DFT results

Pd7InBi13 (space group R3) by r2SCAN meta-GGA → average volume per atom 26.0 A^3/atom
Tl₃SbS₃ (space group #160) by r2SCAN+rVV10 → average volume per atom 27.6 A^3/atom
LaPtSi (space group #109) by r2SCAN meta-GGA → average volume per atom 22.2 A^3/atom
Ge₅O(AsO₄)₆ (space group #148) by r2SCAN meta-GGA → average volume per atom 14.1 A^3/atom
Ce₂TeI₂ (space group #166) by r2SCAN+rVV10 → average volume per atom 37.6 A^3/atom
stannite Cu₂ZnSnS₄ by r2SCANh → average volume per atom 19.8 A^3/atom; vs measured: Cu2ZnSnS4 (I-4): volume 20.02 Å³/atom (293 K, diffraction)
CaPtSiO₅ (space group #15) by r2SCAN meta-GGA → average volume per atom 11.7 A^3/atom
SrMnO₃ (space group #166) by HSE06 hybrid DFT → average volume per atom 11.8 A^3/atom; vs measured: SrMnO3 (P63/mmc): volume 11.64 Å³/atom (diffraction)
Ni₅As₄S₂ (space group #164) by r2SCAN meta-GGA → average volume per atom 14.8 A^3/atom
Cs₄NiPtAs₄ (space group #12) by HSE06 hybrid DFT → average volume per atom 33.8 A^3/atom
Na4W5S20 (space group P1) by r2SCAN meta-GGA → average volume per atom 24.6 A^3/atom
SrPtTe (space group #198) by r2SCAN meta-GGA → average volume per atom 28.1 A^3/atom
HgNb6S14 (space group P1) by r2SCAN+rVV10 → average volume per atom 19.6 A^3/atom
LaRh6As4 (space group P-6m2) by r2SCAN meta-GGA → average volume per atom 15.9 A^3/atom
Sc₅HfN₄ (space group #12) by r2SCAN meta-GGA → average volume per atom 14.0 A^3/atom
La6Rh5 (space group Pnnm) by r2SCAN meta-GGA → average volume per atom 27.0 A^3/atom
BaPr₂Sc₂O₇ (space group #136) by r2SCAN+rVV10 → average volume per atom 14.3 A^3/atom
Pt₂GaO₆ (space group #136) by DFT (PBEsol) → average volume per atom 10.5 A^3/atom
Mn₃Fe₂Ge₂Si (space group #63) by r2SCAN meta-GGA → average volume per atom 13.1 A^3/atom
Sc7B2N5H2 (space group P3m1) by r2SCAN meta-GGA → average volume per atom 10.7 A^3/atom
YMo₄Ge₂ (space group #58) by DFT (PBEsol) → average volume per atom 17.4 A^3/atom
MgGa₂GeO₆ (space group #146) by r2SCAN meta-GGA → average volume per atom 9.6 A^3/atom
SrO₃ (space group #41) by r2SCAN meta-GGA → average volume per atom 14.2 A^3/atom
ThO (space group Fm-3m) by r2SCAN+rVV10 → average volume per atom 16.3 A^3/atom
Ta₇B₂C₆ (space group #164) by r2SCAN meta-GGA → average volume per atom 10.7 A^3/atom
ZrSi (space group #62) by r2SCAN meta-GGA → average volume per atom 17.6 A^3/atom; vs measured: ZrSi (Cmcm): volume 17.49 Å³/atom (diffraction)
Sc₂HfN₃ (space group #194) by r2SCAN meta-GGA → average volume per atom 11.4 A^3/atom
BaSrAlTaO₆ (space group #216) by HSE06 hybrid DFT → average volume per atom 12.2 A^3/atom
Ca₃Cu₄WO₈ (space group #12) by HSE06 hybrid DFT → average volume per atom 14.7 A^3/atom
Rh₃GaSb (space group #129) by r2SCAN meta-GGA → average volume per atom 16.3 A^3/atom
K₅SbSe₄ (space group #36) by HSE06+D3 → average volume per atom 32.7 A^3/atom
BaNbO₃ (space group #63) by r2SCAN+rVV10 → average volume per atom 14.5 A^3/atom; vs measured: BaNbO3 (Pm-3m): volume 13.18 Å³/atom (diffraction)